| formula | space group | case | theory | volume [Å³/atom] | lab value |
|---|---|---|---|---|---|
| tetragonal RuAl₂ | I4/mmm, tetragonal | -2.25% uniaxial strain along [110] | MACE-MPA-0 (machine-learned potential) | 13.6 | - |
| cubic Re₃Sn | Pm3̄n, cubic | - | r²SCAN-L | 16.2 | - |
| orthorhombic ordered Sn₀.₁Si₀.₉ | Imm2, orthorhombic | - | PET-OMAD-S (machine-learned potential) | 21.2 | - |
| RaPbSe2 | R-3m | - | vdW-DF-cx | 33.5 | - |
| rock-salt hafnium carbide | Fm3̄m, cubic | +1% biaxial strain in the (111) plane | DFT-PBEsol | 12.4 | - |
| trigonal Ca₃SrNb₂O₉ | P3̄m1, trigonal | - | DFT-PBEsol | 14.8 | - |
| rhombohedral SiCl₃ | R3̄, rhombohedral | at 2 GPa | HSE06+D3 | 25.9 | - |
| cubic MgYPdCu | F4̄3m, cubic | - | PET-OMAD-S (machine-learned potential) | 18.2 | - |
| monoclinic KLi₂PO₃S | Cm, monoclinic | - | SevenNet-l3i5 (machine-learned potential) | 14.7 | - |
| tetragonal Cu₂CdSnTe₄ | I4̄2m, tetragonal | +1.5% uniaxial strain along [100] | DFT-PBEsol | 29.5 | - |
| gallium nitride | - | -1% biaxial strain in the (10-10) plane | DFT-PBEsol | 11.2 | unstrained GaN (P63mc): volume = 11.52 Å³/atom (diffraction) |
| tetragonal RbLiZnS₂ | I4̄m2, tetragonal | - | PBEsol+D3 | 20.6 | - |
| cubic RuRhInSn | F4̄3m, cubic | - | rev-vdW-DF2 | 16.7 | - |
| Ga2Te5 | I4/m | +1.2% biaxial strain in the (001) plane | DFT-PBEsol | 30.5 | - |
| tetragonal SrIrRhB₂ | I4̄m2, tetragonal | - | MACE-MPA-0 (machine-learned potential) | 16.6 | - |
| TlBiSTe | R3m | - | DFT-r2SCAN | 31.5 | - |
| monoclinic PbMg₄TeS₂Se₂ | Cm, monoclinic | - | PET-OMAD-S (machine-learned potential) | 22.1 | - |
| rhombohedral CdIn₄As₄S | R3m, rhombohedral | - | PET-OMAD-S (machine-learned potential) | 27.6 | - |
| trigonal CaMg₅As₄ | P3̄m1, trigonal | - | mBEEF | 22.1 | - |
| rhombohedral KBiTeSe | R3m, rhombohedral | - | DFT-PBEsol | 32.8 | - |
| trigonal Sc₂InY₃N₆ | P3̄m1, trigonal | - | GAM | 13.6 | - |
| monoclinic MnHgCl₂ | C2/m, monoclinic | - | DFT-r2SCAN | 27.1 | - |
| orthorhombic In₃GaP₂As₂ | Amm2, orthorhombic | - | DFT-r2SCAN | 25.6 | - |
| orthorhombic Hf₃TaN₄ | Pmm2, orthorhombic | - | MACE-MPA-0 (machine-learned potential) | 11.4 | - |